First-principles data

crystal  space group  case  method  remark  result  expt.
MoNa2OF5  I4mm  -  BEEF-vdW  -  cell volume per atom 16.3 A^3/atom  -
ordered WSe1.5Te0.5  Imm2  -  AM05  -  calculated Eg 0.98 eV  -
Mg2CaH6  P4/mmm  -  EV93  -  directionally averaged hole effective mass (harmonic mean) 0.703 m₀  -
aluminium telluride (Al2Te3)  Cc  at 1.5 GPa  PET-OMat-S (machine-learned potential)  -  cell volume per atom 31.3 A^3/atom  -
HgScRbBr6  P312  -  r2SCAN  -  lowest optical phonon frequency at Γ (imaginary shown as negative) 26.16 cm⁻¹; one-third of the trace of the high-frequency dielectric tensor 3.340; long-wavelength refractive index n∞ averaged over polarisation directions 1.827; extraordinary minus ordinary refractive index -0.232  -
zinc-blende BP  F-43m  +1% uniaxial strain along [110]  PBE0  -  calculated minimum vertical band gap 4.932 eV; energy difference ΔE with respect to the unstrained lattice 1.364 meV atom⁻¹; uniaxial tensile stress (negative in compression) 3.982 GPa  BP (F-43m): smallest direct gap 4.25 eV (film, photo- and electroreflectance)
CdRb2F2I2  I4/mmm  -  WC  doubtful  directionally averaged hole effective mass (harmonic mean) 1.624 m₀  -
Al5GaSbAs5  P3m1  -4.5% biaxial strain in the (0001) plane, other dimensions held  PBEsol  -  energy difference ΔE with respect to the unstrained lattice 55.35 meV atom⁻¹; mean biaxial stress (tension positive) -9.081 GPa  -
Ni4Hf  I4/m  -  r2SCAN-L  -  E_f -0.29 eV/atom  -
Mn2SrBa2O8  R-3m  -  LDA+U  -  calculated Eg 1.62 eV  -
MnP-type nickel monosilicide  -  -1% uniaxial strain along [001]  PBEsol  -  λe-ph 0.203; electron mean free path at 300 K 15.94 nm  -
AgLaF4  P4/mmm  -  HSE06  -  E_f -3.27 eV/atom  -